Simulation summary

BaPbHf2O6 [Cm]; r2SCAN+rVV10; V/N 15.6 Å³ per atom
Fe3Pb [P63/mmc]; r²SCAN; V/N 15.3 Å³ per atom
Fe2B [#12]; r2SCAN+rVV10; V/N 9.2 Å³ per atom; vs measured: Fe2B (I4/mcm): volume 9.24 Å³/atom (diffraction)
YRuCu [#74], (001)-plane biaxial strain: -2%; r²SCAN; V/N 16.7 Å³ per atom
HfAuCu4 [#216], (001)-plane biaxial strain: +2%; r²SCAN; V/N 13.9 Å³ per atom
CaMg3Zn [#107]; AM05; V/N 24.6 Å³ per atom
Sc4HfTiIn6 [#139], (001)-plane biaxial strain: +1.5%; PBEsol; V/N 21.1 Å³ per atom
Ba3MoO6 [C2/m]; AM05; V/N 16.8 Å³ per atom